Simulation summary

Mg₄Y₆AlZn in No. 13 (periodic 2/2 multilayer) was studied in WC (remark: doubtful: it includes the strain energy of another functional's geometry), where its E_form equals -0.2 eV per atom. Ti₂FeCoNi₂GaAl in No. 25 (periodic 1/1 multilayer) was studied in SevenNet-0 (machine-learned potential), where its E_form equals -0.6 eV per atom. Within PET-OMAD-S (machine-learned potential), SrPt₃B in No. 99 is found to have an E_form of -0.6 eV per atom. Within PBEsol, NbMoW6 in Pmmn (2 + 2 superlattice) is found to have an E_form of 0.0 eV per atom. Pt₂CoNi₂Al₃ in No. 160 was studied in r2SCAN (remark: doubtful: it includes the strain energy of another functional's geometry), where its E_form equals -0.6 eV per atom. Within HSE06, D022 niobium trialuminide is found to have an E_form of -0.5 eV per atom. Cr₄AlGa in No. 123 (periodic 1/1 multilayer) was studied in AM05, where its E_form equals -0.1 eV per atom. Within WC, Co₂ZnSi in No. 123 (remark: doubtful: it includes the strain energy of another functional's geometry) is found to have an E_form of -0.4 eV per atom. Within RPA@r2SCAN, MoPtPd in No. 44 is found to have an E_form of -0.3 eV per atom. CaCoRuSiGe in No. 99 (periodic 1/1 multilayer) was studied in SevenNet-l3i5 (machine-learned potential), where its E_form equals -0.6 eV per atom. Ag2AlGaO4 in R-3m (1 + 1 superlattice) was studied in r2SCAN, where its E_form equals -1.8 eV per atom. delafossite CuAlO2 in R-3m was studied in LDA, where its E_form equals -2.4 eV per atom. Within SevenNet-0 (machine-learned potential), Cr₄BC in No. 125 (periodic 1/1 multilayer) is found to have an E_form of -0.3 eV per atom. Nb₆CoRh in No. 115 (periodic 2/2 multilayer) was studied in r2SCAN, where its E_form equals -0.2 eV per atom. Within SevenNet-l3i5 (machine-learned potential), NbCrB₃ in No. 38 (periodic 1/1 multilayer) is found to have an E_form of -0.5 eV per atom. hexagonal Ni₃Sn was studied in HSE06 (remark: doubtful: it includes the strain energy of another functional's geometry), where its E_form equals -0.2 eV per atom. Experiment gives it a formation enthalpy of -99.6 kJ/mol (LT, 298 K, nominal composition Ni0.74Sn0.26, tin solution calorimetry). CaLaCu₂Si₂Ge₂ in No. 8 (periodic 2/2 multilayer) was studied in PBEsol, where its E_form equals -0.6 eV per atom. Within PET-OMAD-S (machine-learned potential), Nb₄PdIn in No. 65 is found to have an E_form of -0.2 eV per atom. Cs₂BiSbS₄ in No. 160 (periodic 1/1 multilayer) was studied in r2SCAN+rVV10 (remark: doubtful: it includes the strain energy of another functional's geometry), where its E_form equals -0.9 eV per atom. Pt₁₀InPb in No. 47 was studied in SOGGA (remark: doubtful: it includes the strain energy of another functional's geometry), where its E_form equals -0.1 eV per atom. TaMnO₂F₄ in No. 123 (periodic 1/1 multilayer) was studied in r2SCAN, where its E_form equals -2.8 eV per atom. Within r2SCAN, Mn4Fe2Pb3Ge3 in Pmmm (1 + 1 superlattice) (remark: doubtful: it includes the strain energy of another functional's geometry) is found to have an E_form of 0.2 eV per atom. B2 rhodium aluminide was studied in r2SCAN, where its E_form equals -1.2 eV per atom. In the lab, it shows a formation enthalpy of -212.7 kJ/mol, or -1.102 eV/atom (powder, direct synthesis calorimetry). TaNi₃AlGa in No. 47 (periodic 2/2 multilayer) was studied in r2SCAN, where its E_form equals -0.4 eV per atom. HfTiTe4 in C2/m was studied in vdW-DF2 (remark: doubtful: it includes the strain energy of another functional's geometry), where its E_form equals -0.7 eV per atom. Within PBEsol, SnGeO4 in Cmmm is found to have an E_form of -1.7 eV per atom. HfFeIr₂Co₂Al₂ in No. 115 was studied in HSE06, where its E_form equals -0.9 eV per atom. Hf3Si in Pm-3n was studied in HSE06 (remark: doubtful: it includes the strain energy of another functional's geometry), where its E_form equals -0.2 eV per atom. Within LDA, Li₄CaPbP₂H₂ in No. 12 (periodic 2/2 multilayer) (remark: doubtful: it includes the strain energy of another functional's geometry) is found to have an E_form of -0.6 eV per atom. Co₂Ni₂In₂BiSb in No. 6 (periodic 2/2 multilayer) was studied in r2SCAN, where its E_form equals 0.1 eV per atom. Within WC, Nb₄Co₆SiGe in No. 164 (periodic 1/1 multilayer) (remark: doubtful: it includes the strain energy of another functional's geometry) is found to have an E_form of -0.4 eV per atom. Ti6TaNb in P21/m (2 + 2 superlattice) was studied in PET-OMAD-S (machine-learned potential) (remark: doubtful: it relaxed to a cell whose proportions differ from the given one's by over 8%), where its E_form equals 0.1 eV per atom.